Calculated properties

According to DFT-PBEsol, cubic HfO₂ [Fm3̄m, cubic] (under an applied pressure of 3 GPa) has a calculated band gap of 3.72 eV. As measured, HfO2 (amorphous) at ambient pressure has a band gap of 5.7 eV (electron energy loss spectroscopy).
According to DFT-PBEsol, GeHf₂O₈Sn [C2/m, monoclinic] has a mean bond length between the Sn site and its 8 nearest neighbours of 2.233 Å.
According to GFN1-xTB (tight binding), PtS₂ [P3̄m1, trigonal] has a volume of 16.1 Å³ per atom. Measurements on it find a volume of 18.26 Å³/atom (diffraction).
At the DFT-PBEsol level, a sheet of FePTe3 (remark: doubtful: the gap is so narrow that the bands may be crossed or inverted) shows a calculated E_g^dir of 0.228 eV.
According to PET-OMAD-S (machine-learned potential), Li₂O₆TiW [R3, rhombohedral] (uniaxial strain ε = -2.25% along [0001]) has a volume of 9.9 Å³ per atom.
According to RPBE, AgMn₃Ni₂P₃ [Amm2, orthorhombic] (+1.6% (001) biaxial strain) has a total magnetic moment per atom of 0.78 μB/atom.
At the MACE-MPA-0 (machine-learned potential) level, AlN₃Sc₂ [P3̄m1, trigonal] (uniaxial strain ε = +1% along [11̄00]) shows a volume of 10.6 Å³ per atom.
According to DFT-PBEsol, NiP₂Zr [P4/nmm, tetragonal] has an average DOS within approximately ±0.2 eV of the Fermi level of 0.427 states/eV per atom.
According to PBE+U, NaMn6TlO12 [P2] has a total magnetic moment per atom of 1.00 μB/atom.
At the DFT-r2SCAN level, TaNb7N8 [Pmm2] (+4.5% uniaxial strain along [010]) shows an average DOS within approximately ±0.4 eV of the Fermi level of 0.160 states/eV per atom, an E_strained − E_unstrained of 38.36 meV atom⁻¹ and a uniaxial stress (+ tensile, − compressive) of 25.92 GPa.
According to DFT-PBEsol, CdLi₂Si [P6̄m2, hexagonal] has a ΔE_f of 0.29 eV/atom.
According to DFT-r2SCAN, SnSi3Ge4 [Pm] has a volume of 22.9 Å³ per atom.
According to Stillinger-Weber (force field), a 2D sheet of Mo₃S₈W (biaxially strained in plane by +0.8%) has an E_strained − E_unstrained of 1.544 meV atom⁻¹ and an average in-plane stress (tensile positive) of 1.073 N/m.
At the WC level, Ba₂O₆SnTi [P4/mmm, tetragonal] (under an applied pressure of 16 GPa) shows a calculated E_g^dir of 2.152 eV.
At the HSE06@PBE level, a 2D sheet of Bi₂Sb₄Te₉ (biaxially strained in plane by +2%) shows a calculated band gap of 0.89 eV.
At the DFT-PBEsol level, FeMnNi₉Pt [Amm2, orthorhombic] (+4.5% [100] uniaxial strain, lateral dimensions fixed) shows a mean nearest-neighbour distance of 2.463 Å, a shortest Ni nearest-neighbour distance of 2.435 Å and a longest center-to-vertex distance in the Ni coordination polyhedron of 2.591 Å.